We ran HSE06@PBE on 2H-LiNbS2 (P63/mmc) (at 4 GPa) and found that its calculated band gap is 1.1 eV.
We ran PBE0 on trigonal Sc2AlN3 (P-3m1, No. 164) (P3m1 order with 17% unlike pairs) and found that its calculated band gap is 1.9 eV.
We ran vdW-DF-cx on SrAg4BaO4 (C2) and found that its calculated band gap is 1.6 eV.
When GeSiO4 (P321) is calculated with HSE06@PBE, the calculated band gap is 5.9 eV.
When Al4TeSe2S (P3m1) is calculated with GW (G0W0 from PBE), the calculated band gap is 1.4 eV.
When monoclinic ScAl7N8 (Cm, No. 8) (+4.5% shear strain between [100] and [001]) is calculated with SCAN, the calculated band gap is 4.5 eV.
When Sn5Se6Te4 (P3m1) is calculated with DFT (r2SCAN), the calculated band gap is 0.0 eV.
When cubic LaAlO3 (Pm-3m) is calculated with GW (G0W0 from PBE), the calculated band gap is 4.6 eV. In experiments on LaAlO3 (perovskite), the band gap is 5.6 eV (d-state bandgap).
When rhombohedral SiGe (R-3m, No. 166) (+2% uniaxial strain along [11-20], other dimensions held) is calculated with DFT (PBEsol), the calculated band gap is 0.2 eV. Measurements on Si0.5Ge0.5 (alloy, amorphous) find an optical gap of 1.45 eV (film, hydrogenated a-Si,Ge:H, about 50 at.% Ge, glow discharge, Tauc plot).
We ran WC on tetragonal SnSeN2S (I-4m2, No. 119) (+1% uniaxial strain along [110]) and found that its calculated band gap is 0.0 eV.
We ran GLLB-SC on monoclinic Ga2PAs (Cm, No. 8) (-3% biaxial strain in the (100) plane) and found that its calculated band gap is 1.4 eV. Experiment gives unstrained Ga2PAs (alloy, F-43m) a band gap of 2.0 eV (300 K).
We ran DFT (PBE) on trigonal CdZnO2 (P3m1, No. 156) (-0.5% biaxial strain in the (0001) plane) (remark: doubtful: so small a gap may close between the k-points) and found that its calculated band gap is 0.1 eV.